Task: estimate the PET-OMAD-S (machine-learned potential) result for In2PAs [R3m].
Answer: volume per atom 26.8 A^3/atom

Task: estimate the GGA-PBE result for Ba3Ni4P4 [Immm].
Answer: volume per atom 22.9 A^3/atom

Q: What does GGA-PBEsol give for a two-dimensional crystal of BiSbSeTe2 (-3% biaxial strain in its plane) (remark: doubtful)?
A: The ionization potential (IP) is 4.86 eV.

Q: What does GGA-PBEsol give for lithium manganese arsenate [I-4]?
A: The largest atomic spin magnetic moment is 4.312 μ_B.

Q: What does Stillinger-Weber (force field) give for CdHgS4Zn2 [Cm] (at 1.5 GPa)?
A: The volume per atom is 21.9 A^3/atom.

Q: What does PBE+U give for F2FeNbO2 [Imma]?
A: The lattice constant a is 5.519 Å, the lattice parameter b is 10.31 Å and the unit-cell edge length c is 5.257 Å.

Task: estimate the SevenNet-0 (machine-learned potential) result for rhombohedral lanthanum oxyfluoride.
Answer: volume per atom 16.2 A^3/atom
Experiment gives it a volume of 15.96 Å³/atom (diffraction).

Task: estimate the DFT-LDA result for cerium hexaboride [Pm-3m] (+0.5% uniaxial strain along [111]).
Answer: net spin moment 0.10 μB per atom

Task: estimate the GGA-PBE result for Ag3Cu3Sn2 [Pm].
Answer: formation energy per atom 0.04 eV atom⁻¹

Task: estimate the PET-OMat-S (machine-learned potential) result for Cd6HgTe7 [R3m] (+3% uniaxial strain along [0001]).
Answer: volume per atom 37.0 A^3/atom

Task: estimate the GGA-PBEsol result for Sn2ZrTiO6 [P4/mmm] (at 4 GPa).
Answer: ΔV/V -2.143 %

Task: estimate the rev-vdW-DF2 result for AlB2N6Sc3 [Amm2].
Answer: volume per atom 11.5 A^3/atom